EAM (force field) run on FePt (#221) (remark: not the ground state) finished: bulk modulus = 246 GPa; vs measured: FePt (L1_0 tetragonal, P4/mmm): bulk modulus = 231 GPa (300 K, high-pressure synchrotron powder XRD)
PBEsol run on Al4Rh3 (#8) finished: energy of formation = -0.75 eV/atom
HSE06@PBE run on SnGeSi2O8 (Pm), +2% biaxial strain in the (001) plane finished: calculated smallest direct gap = 3.951 eV
rSCAN run on O2Si (#56) finished: calculated band gap = 6.36 eV; vs measured: O2Si (phase not stated): band gap = 9.0 eV (indirect)
PBE run on Sn2GeSi (P-4m2), +1% uniaxial strain along [110], other dimensions held finished: energy relative to the unstrained cell = 0.608 meV/atom, uniaxial stress, positive in tension = 0.792 GPa
PBE0@PBE run on CdMg2O3 (P3m1) finished: calculated band gap = 3.08 eV
LAK run on Co2O5Sr2 (#123) finished: net moment = 0.65 μB/atom
WC run on Mo2ScV (#10) finished: calculated band gap = 0.00 eV
HSE06@PBE run on YIn2N3 (Immm), +0.8% biaxial strain in the (001) plane finished: calculated band gap = 1.07 eV
PBE run on KBiTi2O6 (Fm-3m), at 2 GPa finished: calculated smallest direct gap = 1.692 eV; vs measured: K0.5Bi0.5TiO3 (alloy, P4mm) at ambient pressure: optical gap = 3.01 eV (ceramic, direct, (αhν)^2 plot, UV-visible Tauc plot)
PBE run on T′-CuO4Pr2 (#139), under 5 GPa finished: density of states within about 0.2 eV of the Fermi level = 1.678 states/eV per atom, spin polarisation near the Fermi level = 95.51 %, largest spin moment on one atom = 1.697 μB; vs measured: CuO4Pr2 (I4/mmm) at ambient pressure: ordered moment = 0.4 μB (for Cu, neutron diffraction)
r2SCAN run on FeNaO6Sn2 (#15) (remark: not the ground state) finished: net moment = 0.50 μB/atom
MACE-MPA-0 (machine-learned potential) run on ordered W0.75Mo0.25C (#44), -0.75% uniaxial strain parallel to [100] finished: volume = 10.2 Å³/atom
PET-OMat-S (machine-learned potential) run on Ta2NbP3 (P-62c) finished: energy of formation = -0.35 eV/atom
PBEsol run on O3PbZr2 (#187), under 3 GPa finished: density of states within about 0.2 eV of the Fermi level = 0.508 states/eV per atom
revTPSS run on In2PAs (P-4m2), +2.4% biaxial strain in the (001) plane (remark: without LO-TO splitting) finished: top optical phonon = 283 cm-1
LDA run on NaGaBr4 (Cmcm) finished: hole mass (harmonic mean over directions) = 1.605 m_e
GFN1-xTB (tight binding) run on AsB4P2Sb (#25) finished: hole mass (harmonic mean over directions) = 0.213 m_e, shear modulus (Hill average) = 115.8 GPa, Young's modulus (Hill average) = 275.3 GPa, Poisson's ratio (Hill average) = 0.188, Vickers hardness (empirical estimate) = 17.49 GPa
rigid-ion Morse (force field) run on cubic BaO3Ti (#221), -1.5% biaxial strain parallel to (001) finished: energy relative to the unstrained cell = 3.940 meV/atom, mean in-plane stress, positive in tension = -3.358 GPa
PBE+D3 run on rock salt SSr, under 1.5 GPa finished: mean electron mass = 0.44 m_e
LDA run on CaMn2SbBi (P3m1), -0.8% uniaxial strain along [11-20] (remark: doubtful) finished: density of states within about 0.2 eV of the Fermi level = 0.515 states/eV per atom
PBEsol run on Pb2SeTe (R-3m), at 0.5 GPa finished: change in volume = -0.992 %
PBE+U run on Ge3O9SrV (#188) finished: energy of formation = -2.39 eV/atom
CHGNet 0.3.0 (machine-learned potential) run on Se5TaV (#107) finished: volume = 39.4 Å³/atom
HSE06 run on Cl6CrV, 2D slab, uniaxial ΔL/L_0 = -1% along the in-plane direction orthogonal to a shortest lattice vector finished: ionization energy = 7.83 eV
PBE run on NNa2PPb (#123) (remark: without LO-TO splitting) finished: top optical phonon = 427 cm-1
PBE run on GaAlO3 (R3c), -2% biaxial strain in the (0001) plane finished: calculated band gap = 3.92 eV; vs measured: GaAlO3 (alloy, R-3c): band gap = 6.45 eV (film, XPS energy-loss onset)
PBEsol run on AlCuSn (#107) finished: energy of formation = 0.06 eV/atom
PET-OMat-S (machine-learned potential) run on Al2Co2TiW (#20) finished: bulk modulus = 172 GPa
PW91 run on tetragonal O3PbTi, +0.8% uniaxial strain parallel to [001] finished: energy relative to the unstrained cell = 0.064 meV/atom, uniaxial stress, positive in tension = 0.233 GPa
PBE run on AlSbV6 (#200), ε_biax = +3% in the (111) plane, all other strains zero finished: density of states within about 0.2 eV of the Fermi level = 1.519 states/eV per atom, energy relative to the unstrained cell = 24.81 meV/atom, mean in-plane stress, positive in tension = 8.954 GPa
PBE run on AlCHfW (#160), in the unit cell of WTiCAl finished: mean distance to the nearest neighbour = 2.280 Å, mean distance from the Hf site to its 3 nearest neighbours = 2.187 Å